With PBE+D3(BJ), we obtain for AuInPCl in Pmn21 an a-axis lattice constant of 4.087 angstrom, a unit-cell edge length b of 8.922 angstrom, a unit-cell parameter c of 4.877 angstrom, a ρ_calc of 7.064 g/cm^3 and a ⟨dNN⟩ of 2.409 angstrom. With PBE+D3(BJ), we obtain for ZrTe5 in Cmcm, #63 an a-axis lattice constant of 3.970 angstrom, a unit-cell edge length b of 14.32 angstrom, a unit-cell parameter c of 13.60 angstrom, a ρ_calc of 6.265 g/cm^3 and a ⟨dNN⟩ of 2.893 angstrom. When it is measured, a = 3.96, b = 14.5, c = 13.78 Å (powder X-ray diffraction, on the paper's own axes) and the density is 6.079 g/cm³ (298 K, pycnometry). Calculations on Ga3InTeSe3 in P3m1, #156 with PBE+D3(BJ) yield an a-axis lattice constant of 3.906 angstrom, a unit-cell parameter c of 16.31 angstrom, a ρ_calc of 5.304 g/cm^3, a ⟨dNN⟩ of 2.547 angstrom, a minimum first-shell distance around Te of 2.775 angstrom and a maximum first-shell bond length around tellurium of 2.775 angstrom. Calculations on Si5Ge3 in P-43m, #215 (at a pressure of 2 GPa) with GGA-PBEsol yield an a-axis lattice constant of 5.471 angstrom, a ρ_calc of 3.634 g/cm^3, a ⟨dNN⟩ of 2.357 angstrom, a minimum first-shell distance around Si of 2.345 angstrom, a maximum first-shell bond length around silicon of 2.377 angstrom and a volumetric strain of -2.217 %. Calculations on MoWTe4 in P21/m, #11 (ε_biax = +2.4% in the (001) plane) with rVV10 yield an a-axis lattice constant of 6.542 angstrom, a unit-cell edge length b of 3.646 angstrom, a unit-cell parameter c of 13.78 angstrom, a ρ_calc of 7.988 g/cm^3, a ⟨dNN⟩ of 2.792 angstrom and a minimum first-shell distance around Te of 2.741 angstrom. With GGA-PBEsol, we obtain for L10 FeNi in P4/mmm, #123 (ε_biax = +1% in the (001) plane) an a-axis lattice constant of 2.498 angstrom, a unit-cell parameter c of 3.489 angstrom, a ρ_calc of 8.739 g/cm^3, a ⟨dNN⟩ of 2.482 angstrom, a minimum first-shell distance around Fe of 2.482 angstrom and a maximum first-shell bond length around iron of 2.498 angstrom. As measured, unstrained FeNi (tetrataenite, P4/mmm) has a density of 8.28 g/cm³. As measured, unstrained FeNi (tetrataenite, tetraauricupride type, P4/mmm) has a = 2.533, c = 3.582 Å (primitive tetragonal cell, Z=1). With PBE+D3(BJ), we obtain for Ga2TeSe in R3m (-1% biaxial strain in the (0001) plane) an a-axis lattice constant of 3.899 angstrom, a unit-cell parameter c of 24.45 angstrom, a ρ_calc of 5.356 g/cm^3, a ⟨dNN⟩ of 2.506 angstrom, a minimum first-shell distance around Te of 2.628 angstrom and a maximum first-shell bond length around tellurium of 2.628 angstrom. With GGA-PBE, we obtain for Co11Dy3B4 in P6/mmm, #191 an a-axis lattice constant of 5.024 angstrom and a unit-cell parameter c of 9.724 angstrom. Experimentally, it has a = 5.038, c = 9.794 Å (diffraction). With PBE+D3(BJ), we obtain for PtZrS4 in P2/m, #10 (ε_biax = -3% in the (100) plane) an a-axis lattice constant of 5.746 angstrom, a unit-cell edge length b of 3.501 angstrom, a unit-cell parameter c of 5.653 angstrom, a ρ_calc of 6.063 g/cm^3, a ⟨dNN⟩ of 2.441 angstrom and a minimum first-shell distance around S of 2.410 angstrom. With GGA-PBE, we obtain for ScYO3 in Pnma, #62 (ε_biax = +1.5% in the (001) plane) an a-axis lattice constant of 5.827 angstrom, a unit-cell edge length b of 8.114 angstrom, a unit-cell parameter c of 5.390 angstrom, a ρ_calc of 4.740 g/cm^3, a ⟨dNN⟩ of 2.139 angstrom and a minimum first-shell distance around O of 2.096 angstrom. In the lab, unstrained ScYO3 (perovskite, Pnma) shows a density of 4.931 g/cm³ (from unit-cell volume). Calculations on CuCl2 in P4/mmm with PBE+D3(BJ) yield an a-axis lattice constant of 4.494 angstrom, a unit-cell parameter c of 3.710 angstrom, a ρ_calc of 2.980 g/cm^3, a ⟨dNN⟩ of 2.247 angstrom and a shortest Cu nearest-neighbor distance of 2.247 angstrom. Experimentally, CuCl2 (phase not stated) has a density of 3.4 g/cm³ (monoclinic crystals). Calculations on K2PO3F in Pnma, #62 with r²SCAN yield an a-axis lattice constant of 7.549 angstrom, a unit-cell edge length b of 5.931 angstrom, a unit-cell parameter c of 10.06 angstrom, a ρ_calc of 2.598 g/cm^3, a ⟨dNN⟩ of 1.855 angstrom and a minimum first-shell distance around P of 1.504 angstrom. Experiment gives K2PO3F (Pnma) a = 7.543, b = 5.953, c = 10.16 Å (diffraction, on the paper's own axes).